Computed values

monoclinic SnSi$_{5}$ [#12] was studied in PBEsol, where its mean atomic volume equals 22.1 Å3/atom.
rhombohedral TiIn$_{2}$ZnO$_{6}$ [#146] was studied in r2SCAN, where its mean atomic volume equals 11.6 Å3/atom.
Within r²SCAN+rVV10, monoclinic SnCdAg$_{2}$Se$_{2}$S$_{2}$ [#6] is found to have a mean atomic volume of 25.9 Å3/atom.
Within HSE06, rhombohedral ordered Ge$_{0.1}$Si$_{0.9}$ [#160] is found to have a mean atomic volume of 20.4 Å3/atom.
Within BEEF-vdW, tetragonal BiCu$_{3}$Se$_{4}$ [#121] is found to have a mean atomic volume of 24.8 Å3/atom.
rhombohedral MgLi$_{4}$N$_{2}$ [#166] was studied in r2SCAN, where its mean atomic volume equals 10.8 Å3/atom.
Within PET-OMat-S (machine-learned potential), orthorhombic Mg$_{2}$Cd$_{2}$STe$_{2}$Se [#38] is found to have a mean atomic volume of 30.7 Å3/atom.
Within r²SCAN+rVV10, Pt [Fm-3m] (+3% uniaxial strain along [111]) is found to have a mean atomic volume of 15.3 Å3/atom. Experiment gives unstrained Pt (Fm-3m) a volume of 15.08 Å³/atom (diffraction).
cubic Cu$_{2}$ScMg [#225] (biaxial ε$_{∥}$ = -1%, (111) plane) was studied in SevenNet-l3i5 (machine-learned potential), where its mean atomic volume equals 15.9 Å3/atom.
Within r²SCAN+D3(BJ), CdI2-type vanadium ditelluride is found to have a mean atomic volume of 25.6 Å3/atom. Experimentally, VTe2 (C2/m) has a volume of 24.47 Å³/atom (diffraction).
Within PBEsol, rhombohedral CaLi$_{4}$P$_{2}$ [#166] is found to have a mean atomic volume of 16.2 Å3/atom.
orthorhombic SnKH [#40] (biaxial ε$_{∥}$ = -2%, (001) plane) was studied in PET-OMAD-S (machine-learned potential), where its mean atomic volume equals 26.0 Å3/atom.
monoclinic Al$_{4}$In$_{2}$AsP$_{3}$Sb$_{2}$ [#5] was studied in r2SCAN, where its mean atomic volume equals 25.3 Å3/atom.
Within PET-OMat-S (machine-learned potential), Rb3AuI4 [Cmmm] (remark: doubtful: it relaxed to a cell whose proportions differ from the given one's by over 8%) is found to have a mean atomic volume of 55.5 Å3/atom.
Within MACE-MPA-0 (machine-learned potential), Co2AlSi2 [P-3m1] is found to have a mean atomic volume of 12.4 Å3/atom.
Within LDA, tetragonal Sn$_{2}$Sc$_{2}$La$_{2}$N [#139] is found to have a mean atomic volume of 23.2 Å3/atom.
TaCuZn2 [P4/mmm] was studied in PET-OMAD-S (machine-learned potential), where its mean atomic volume equals 13.9 Å3/atom.
MoAu2 [C2/c] was studied in r²SCAN+rVV10, where its mean atomic volume equals 16.5 Å3/atom.
Within r2SCAN, monoclinic ZrTaHfSi$_{6}$ [#3] is found to have a mean atomic volume of 15.6 Å3/atom.
Within vdW-DF2, rhombohedral RbSr$_{2}$NaCl$_{6}$ [#146] is found to have a mean atomic volume of 33.2 Å3/atom.
Within LAK, tetragonal Ni$_{2}$PdPtSi$_{2}$ [#99] (-1.6% strain applied along the [001] axis) is found to have a mean atomic volume of 13.0 Å3/atom.
Within MS2, Ca₃AsIBr₂ [#123] is found to have a mean atomic volume of 31.5 Å3/atom.
tetragonal Pd$_{2}$PtMg [#123] (biaxial ε$_{∥}$ = -1%, (001) plane) was studied in optPBE-vdW, where its mean atomic volume equals 15.6 Å3/atom.
monoclinic CdMg$_{2}$ [#15] was studied in PET-OMAD-S (machine-learned potential), where its mean atomic volume equals 21.0 Å3/atom.